{"compound": "trigonal Au₉Pt₂Li", "space_group": "No. 164", "method": "HSE06", "remark": "without LO-TO splitting", "highest optical phonon frequency at Γ [1/cm]": 274}
{"compound": "AlNbO4", "space_group": "P2/c", "system": "+2% biaxial strain in the (100) plane, other dimensions held", "method": "r2SCAN", "lowest optical-branch frequency at the BZ center (negative for an imaginary mode) [1/cm]": 144.7, "ε_∞ (isotropic average)": 4.642, "static refractive index n(0) averaged over directions": 2.155}
{"compound": "tetragonal YCaSe₂", "space_group": "No. 123", "method": "LDA", "cell volume per atom [A^3/atom]": 23.1}
{"compound": "TiHfC2", "space_group": "R-3m", "method": "PBEsol", "electrical resistivity at 300 K [μΩ cm]": 14.2}
{"compound": "tetragonal Sr₂Ca₂SbBiO", "space_group": "No. 107", "system": "ε_[001] = +2%, uniaxial", "method": "MS-PBEl", "strain energy per atom [meV per atom]": 2.124, "applied uniaxial stress (σ > 0 for tension) [GPa]": 1.167}
{"compound": "orthorhombic Pd₂Nb", "space_group": "No. 71", "system": "under biaxial strain of -3% in the (100) plane, other dimensions fixed", "method": "HSE06", "average DOS within approximately ±0.2 eV of the Fermi level [states/eV per atom]": 0.444, "mean carrier speed at the Fermi energy [10⁵ m/s]": 6.923, "strain energy per atom [meV per atom]": 47.38, "mean in-plane stress σ_∥ (positive = tensile) [GPa]": -17.87}
{"compound": "orthorhombic Na₃HF₂", "space_group": "No. 71", "system": "ε_[001] = -1.6%, uniaxial", "method": "PBEsol", "remark": "without LO-TO splitting", "highest optical phonon frequency at Γ [1/cm]": 798}
{"compound": "CdRh2In", "space_group": "Fm-3m", "method": "RPA@PBEsol", "remark": "doubtful: it includes the strain energy of another functional's geometry", "formation energy from the elements [eV/atom]": -0.36}
{"compound": "perovskite lanthanum scandate", "system": "biaxially strained by +1.6% in the (001) plane", "expt.": "unstrained LaScO3 (Pnma): band gap 6.0 eV (onset of optical conductivity)", "method": "r²SCAN+SOC", "calculated bandgap energy [eV]": 4.47}
{"compound": "Hf2TiRh3", "space_group": "P4/mmm", "method": "SCAN+rVV10", "remark": "doubtful: it includes the strain energy of another functional's geometry", "formation energy from the elements [eV/atom]": -0.93}
{"compound": "Rb5HBr3F", "space_group": "Cm", "method": "PBEsol", "compression modulus [GPa]": 13}
{"compound": "EuGe2-type barium disilicide", "system": "biaxially strained by -1.5% in the (0001) plane", "expt.": "unstrained BaSi2 (P-3m1): volume 25.20 Å³/atom (diffraction)", "method": "rMS-RPBEl", "cell volume per atom [A^3/atom]": 25.2}